aluminum iodide (AlI3) [No. 14] / r2SCAN+rVV10 / mean atomic volume 40.9 Å³ per atom; vs experimental value: volume 41.17 Å³/atom (diffraction)
Ti3Au2C2Sb [R3m] / r2SCAN / mean atomic volume 15.0 Å³ per atom
strontium thorium tin arsenide (Sr4Th3Sn2As8) [No. 166] / r2SCAN+rVV10 / mean atomic volume 28.8 Å³ per atom
LaReO7C [No. 14] / r2SCAN+rVV10 / mean atomic volume 15.5 Å³ per atom
lead oxide (PbO2) [No. 62] / r2SCAN / mean atomic volume 13.3 Å³ per atom; vs experimental value: PbO2 (P42/mnm): volume 13.88 Å³/atom (diffraction)
ZnAl2Te4 [Pnma] / HSE06+D3 / mean atomic volume 29.1 Å³ per atom
ZnAl3GeN5 [C2221] / r2SCAN / mean atomic volume 10.8 Å³ per atom
magnesium silicide (Mg17Si12) [No. 217] / r2SCAN / mean atomic volume 18.3 Å³ per atom
ordered Ba0.5Sr0.5S [No. 166] / r2SCAN+rVV10 / mean atomic volume 29.9 Å³ per atom
VSbO4 [No. 2] / r2SCAN+D4 / mean atomic volume 14.5 Å³ per atom
scandium copper antimonide (ScCuSb) [No. 186] / PBEsol / mean atomic volume 19.6 Å³ per atom
rock-salt ScN [No. 225] / r2SCAN+rVV10 / mean atomic volume 11.3 Å³ per atom; vs experimental value: volume 11.46 Å³/atom (diffraction)
GaInTeO6 [No. 163] / HSEsol / mean atomic volume 11.1 Å³ per atom
Hg2Ir2O7 [Fd-3m] / r2SCAN / mean atomic volume 12.1 Å³ per atom
cubic Cs3Sb [Fm-3m] / HSE06+D3 / mean atomic volume 44.4 Å³ per atom
HfSi5N8 [No. 12] / r2SCAN / mean atomic volume 11.1 Å³ per atom
KRaZrSbO6 [P4/nmm] / r2SCAN / mean atomic volume 14.0 Å³ per atom
CsOs2As2 [I4/mmm] / r2SCAN / mean atomic volume 24.1 Å³ per atom
strontium scandium ruthenium oxide (Sr2ScRuO6) [No. 14] / r2SCAN / mean atomic volume 12.7 Å³ per atom
TmHfN2 [Fd-3m] / r2SCAN / mean atomic volume 12.4 Å³ per atom
Be2Ta3N4 [P63/mmc] / r2SCAN / mean atomic volume 9.3 Å³ per atom
Ga2Zn2CaBaO7 [No. 7] / r2SCAN / mean atomic volume 13.7 Å³ per atom
MoLaSbO6 [No. 11] / r2SCAN / mean atomic volume 17.3 Å³ per atom
GaLu3Ca2Si2O12 [No. 142] / r2SCAN / mean atomic volume 12.2 Å³ per atom